Crystal, Symmetry, Case, Method, Remark, Result, expt.
tungsten disulfide, P63/mmc, -2% biaxial strain in the (0001) plane, GFN1-xTB (tight binding), -, cell volume per atom 17 Å3/atom, unstrained WS2 (P63/mmc): volume = 17.68 Å³/atom (diffraction)
33R-silicon carbide, R3m, -, PBEsol, -, cell volume per atom 10 Å3/atom, SiC (P3m1): volume = 10.33 Å³/atom (diffraction)
Ti2ZrVSi4, Pmmm, on the lattice of Ti2TaVSi4, revTPSS, -, density of states within about 0.2 eV of the Fermi energy 0.511 states/eV per atom, -
Hf2Zr2C3N, R-3m, -, PBE, doubtful: it includes the strain energy of another functional's geometry, formation enthalpy -1.2 eV/atom, -
LaTa3O9 (lanthanum tantalum oxide), C2/m, +1% uniaxial strain along [010], PBE0@PBE, -, calculated lowest direct band-gap energy E_dir 5.012 eV, -
MnFePt2, I-4m2, -, RPBE, -, magnetic moment per atom 0.1 μ_B/atom, -
CrMoO6 (chromium molybdenum oxide), P21/m, -1.5% biaxial strain in the (001) plane, rev-vdW-DF2, -, cell volume per atom 12 Å3/atom, -
SnGe2SiO8, Cmmm, -1% uniaxial strain along [100], PBEsol, -, calculated E_gap 1.8 eV, -
BiIn2SbTe6, -, "2D sheet, -1% uniaxial strain along a shortest lattice vector", PBE, doubtful, CBM depth below vacuum 5.0 eV, -
Zr3S4 (zirconium sulfide), Cmmm, +3% biaxial strain in the (100) plane, LDA, -, calculated E_gap 0.0 eV, -
t-zirconia, -, -1% uniaxial strain along [001], PBEsol, -, length of lattice vector a 3.589 Å; unit-cell parameter c 5.126 Å; ρ 6.197 g cm⁻³; avg. NN distance r_NN 2.078 Å; smallest first-neighbour distance of zirconium 2.078 Å; maximum first-shell bond length around zirconium 2.078 Å, "unstrained ZrO2 (tetragonal, P42/nmc): a = 5.11 Å (face-centred fluorite-type cell), density = 6.1 g/cm³ (high-temperature form)"
Fe-Pt-Pd-Ni compound FePtPdNi, Pmm2, -, WC, -, magnetic moment per atom 1.1 μ_B/atom, -
HfZr3O8 (hafnium zirconium oxide), P-42m, -1% biaxial strain in the (110) plane, HSE06, -, calculated E_gap 5.8 eV, -
YScSi2O7, C2/c, C2 order with 33% unlike pairs, r2SCAN, -, ρ 3.709 g cm⁻³; avg. NN distance r_NN 1.722 Å; length of lattice vector a 10.27 Å; b 8.786 Å; unit-cell parameter c 6.717 Å; conventional-cell β 116.9 degrees, -
C15 HfMo2, -, +1% uniaxial strain along [110], PBEsol, -, cell volume per atom 18 Å3/atom, unstrained HfMo2 (Fd-3m): volume = 18.13 Å³/atom (diffraction)
BiNbSi2 (bismuth niobium silicide), P63mc, -, PBE, -, density of states within about 0.2 eV of the Fermi energy 0.458 states/eV per atom, -